Simulation summary

We ran DFT (PBEsol) on Pd2Au3AgIn3 [P-62m] (remark: doubtful) and found that its average DOS within approximately ±0.2 eV of the Fermi level is 0.332 states/eV per atom.
We ran SCAN on PtMoTe<sub>4</sub> [C2/m, #12] and found that its average DOS within approximately ±0.2 eV of the Fermi level is 0.431 states/eV per atom.
When CoPd [R-3m, #166] (at 9 GPa) is calculated with DFT (r2SCAN), the average DOS within approximately ±0.2 eV of the Fermi level is 0.931 states/eV per atom, the ⟨v<sub>F</sub>⟩ is 4.098 10⁵ m/s, the spin polarisation in the vicinity of the Fermi level is -73.56 % and the maximum site-projected spin moment is 2.079 μ_B. Measurements on CoPd (alloy, Fm-3m) at ambient pressure find an ordered moment of 2 μB (for Co, neutron diffuse scattering).
We ran AM05 on palladium metaarsenate [P-31m, #162] (-1% (10-10) biaxial strain) and found that its average DOS within approximately ±0.2 eV of the Fermi level is 0.439 states/eV per atom.
We ran N12 on ordered SrAgP<sub>0.5</sub>Sb<sub>0.5</sub> [P-6m2, #187] (at 1.5 GPa) and found that its average DOS within approximately ±0.2 eV of the Fermi level is 0.052 states/eV per atom.
When NiAs-type titanium monotelluride is calculated with r2SCAN+SOC, the average DOS within approximately ±0.2 eV of the Fermi level is 0.739 states/eV per atom and the ⟨v<sub>F</sub>⟩ is 2.072 10⁵ m/s.
When Ir<sub>2</sub>Co<sub>5</sub> [R-3m, #166] (+2.25% biaxial strain in (0001), no Poisson relaxation) is calculated with DFT (r2SCAN), the average DOS within approximately ±0.2 eV of the Fermi level is 0.942 states/eV per atom, the spin polarisation in the vicinity of the Fermi level is -68.15 % and the maximum site-projected spin moment is 2.018 μ_B.
We ran DFT (PBEsol) on Pt<sub>5</sub>Ni<sub>4</sub>Co [P4/mmm, #123] and found that its average DOS within approximately ±0.2 eV of the Fermi level is 1.433 states/eV per atom, its spin polarisation in the vicinity of the Fermi level is -42.54 %, its maximum site-projected spin moment is 1.867 μ_B, its E<sub>MAE</sub> (easy axis > 0) is 0.600 meV atom⁻¹, its magnetocrystalline anisotropy constant K (K > 0 for an easy axis) is 7.483 MJ/m³ and its μ<sub>orb</sub> of the most magnetic element is 0.070 μ_B.
We ran rev-vdW-DF2 on Li<sub>2</sub>RhGa [F-43m, #216] (-1.2% (001) biaxial strain) and found that its average DOS within approximately ±0.2 eV of the Fermi level is 0.333 states/eV per atom, its ⟨v<sub>F</sub>⟩ is 7.641 10⁵ m/s, its energy relative to the unstrained structure is 1.143 meV atom⁻¹ and its mean in-plane stress σ<sub>∥</sub> (positive = tensile) is -1.051 GPa.
We ran DFT (r2SCAN) on HfZr<sub>2</sub>Ag [P4/mmm, #123] (-2% (110) biaxial strain) and found that its average DOS within approximately ±0.2 eV of the Fermi level is 0.783 states/eV per atom, its ⟨v<sub>F</sub>⟩ is 2.959 10⁵ m/s, its energy relative to the unstrained structure is 8.031 meV atom⁻¹ and its mean in-plane stress σ<sub>∥</sub> (positive = tensile) is -3.114 GPa.
We ran hybrid DFT (HSE06) on AuCuGaAl [F-43m, #216] and found that its average DOS within approximately ±0.2 eV of the Fermi level is 0.368 states/eV per atom and its ⟨v<sub>F</sub>⟩ is 9.944 10⁵ m/s.
We ran DFT (r2SCAN) on Ta<sub>9</sub>Ir [C2/m, #12] (same cell size and shape as V<sub>9</sub>Ir) and found that its average DOS within approximately ±0.2 eV of the Fermi level is 0.603 states/eV per atom.